{"formula": "rhombohedral Cs3F9W2", "sg": "R3m", "xc": "r2SCAN+U", "density [g/cm³]": 5.63}
{"formula": "tetragonal Cs2F5Ni", "sg": "P4/mmm", "xc": "r2SCAN+U", "volume [Å³/atom]": 20.9}
{"formula": "hexagonal B6Mg2V", "sg": "P6/mmm", "xc": "GGA-PBE", "bulk modulus [GPa]": 186}
{"formula": "cubic Gd2O", "sg": "Pn-3m", "xc": "r²SCAN", "formation energy [eV/atom]": -1.91}
{"formula": "monoclinic Au2Br6ClRb", "sg": "Cc", "xc": "r2SCAN+rVV10", "volume [Å³/atom]": 31.0}
{"formula": "Cs2BaGe4", "sg": "I4/mcm", "xc": "r2SCAN+rVV10", "formation energy [eV/atom]": -0.32}
{"formula": "BaCN2", "sg": "I4/mcm", "xc": "r2SCAN+rVV10", "net magnetic moment [μB/atom]": 0.00}
{"formula": "tetragonal F5NV4", "sg": "I41/amd", "xc": "r2SCAN+U", "formation energy [eV/atom]": -2.22}
{"formula": "tetragonal Bi2O8Pb5", "sg": "P4mm", "xc": "r2SCAN+rVV10", "formation energy [eV/atom]": -1.21}
{"formula": "cubic Cs2I6NaSc", "sg": "Fm-3m", "xc": "r2SCAN+rVV10", "net magnetic moment [μB/atom]": 0.00}
{"formula": "CuInSnS4", "sg": "Imma", "experiment": "CuInSnS4 (cubic, Fd-3m): density 4.86 g/cm³ (direct density measurement)", "xc": "r2SCAN+rVV10", "density [g/cm³]": 4.91, "energy above competing phases [meV/atom]": -27, "cohesive energy [eV/atom]": 3.83}
{"formula": "orthorhombic Y2S3 (yttrium sulfide)", "sg": "Pnma", "experiment": "Y2S3 (monoclinic, P21/m): band gap 2.58 eV", "xc": "HSE", "calculated band gap [eV]": 1.41}
{"formula": "monoclinic Li2Mn2O5", "sg": "C2/m", "xc": "r2SCAN+U", "density [g/cm³]": 4.15}
{"formula": "orthorhombic AgB5S8", "sg": "Imm2", "xc": "r²SCAN", "density [g/cm³]": 3.34, "energy above competing phases [meV/atom]": 164, "cohesive energy [eV/atom]": 4.38}
{"formula": "cubic Mg3Bi2 (magnesium bismuthide)", "sg": "Pn-3m", "case": "no spin", "experiment": "Mg3Bi2 (P-3m1): formation enthalpy -36.5 kcal/mol", "xc": "r2SCAN+rVV10", "formation energy [eV/atom]": -0.19}
{"formula": "CsKSnI6", "sg": "Cm", "xc": "r2SCAN+rVV10", "density [g/cm³]": 4.56, "energy above competing phases [meV/atom]": 15, "cohesive energy [eV/atom]": 2.54}
{"formula": "orthorhombic Ba5Sb4", "sg": "Cmce", "xc": "r2SCAN+rVV10", "volume [Å³/atom]": 40.7}
{"formula": "hexagonal CuLi2N", "sg": "P63/mmc", "xc": "r2SCAN+rVV10", "volume [Å³/atom]": 10.6}
{"formula": "triclinic Na2Mg(SO3)2·2H2O", "sg": "P-1", "xc": "r2SCAN+rVV10", "step in the vacuum level across a free layer [eV]": 0.00}
{"formula": "rhombohedral N2OZn4", "sg": "R3m", "xc": "r2SCAN+rVV10", "density [g/cm³]": 6.22, "cohesive energy [eV/atom]": 3.24, "states at Fermi level [per eV per atom]": 0.012}
{"formula": "rhombohedral ordered Ga0.5Al1.5O3", "sg": "R-3", "experiment": "Ga0.5Al1.5O3 (alloy, R-3c): band gap 7.88 eV (film, XPS energy-loss onset)", "xc": "HSE", "calculated least direct gap [eV]": 6.94}
{"formula": "tetragonal GdMg4Rh5", "sg": "P4/m", "xc": "r²SCAN", "net magnetic moment [μB/atom]": 0.71}
{"formula": "monoclinic B4Co3Lu2Rh3", "sg": "P2/m", "xc": "r²SCAN", "formation energy [eV/atom]": -0.60}
{"formula": "tetragonal Ag3IrRh8Zn12", "sg": "P4/mmm", "xc": "r²SCAN", "calculated band gap [eV]": 0.00}